First-principles data

monoclinic Mo$_{2}$W$_{2}$NbS$_{10}$ (Cm, #8), 2D sheet, number of layers: 1
functional: r2SCAN+D3(BJ)
mean distance to the nearest neighbour: 2.407 Å
height between the outermost atoms: 3.121 Å
lattice constant a: 3.214 Å
lattice constant b: 27.87 Å

monoclinic HfSe$_{3}$ (P2$_{1}$/m, #11)
functional: CAM-B3LYP
calculated widest gap near the Fermi level: 3.329 eV
calculated gap between filled and empty levels: 3.329 eV
expt.: band gap = 1.02 eV

monoclinic Zr$_{8}$N$_{2}$O$_{3}$ (C2/m, #12), substitutional Bi on the Zr site (Bi$_{Zr}$) (next to 1 N and 3 O), 1 out of 16
functional: r2SCAN
density of states within about 0.4 eV of the Fermi level: 0.430 states/eV per atom

Sr6CuAg5Zn6 (P-62m)
functional: PBEsol
density of states within about 0.4 eV of the Fermi level: 0.613 states/eV per atom
highest zone-centre vibration of the computed cell: 158.8 cm⁻¹
energy of mixing from SrAgZn and SrCuZn in the P-62m structure: -4.202 meV/atom

trigonal Al$_{9}$Ga$_{12}$Ge$_{2}$P$_{19}$ (P3, #143), dopants on mutually distant sites
functional: LDA
calculated widest gap near the Fermi level: 1.264 eV
calculated gap between filled and empty levels: 0.000 eV

tetragonal Al$_{3}$ZnPt$_{4}$ (I4/mmm, #139), (100) face, 4.0 Å thick film
functional: r2SCAN
work function: 4.81 eV

Ta5WMo6 (Immm), neutral Ta vacancy (site 1 of 3), 24-atom cell, from the pure elements
functional: r2SCAN
formation energy: 4.79 eV

Hf4C2AsSe (P-6m2)
functional: PET-OMAD-S (machine-learned potential)
bulk modulus: 167 GPa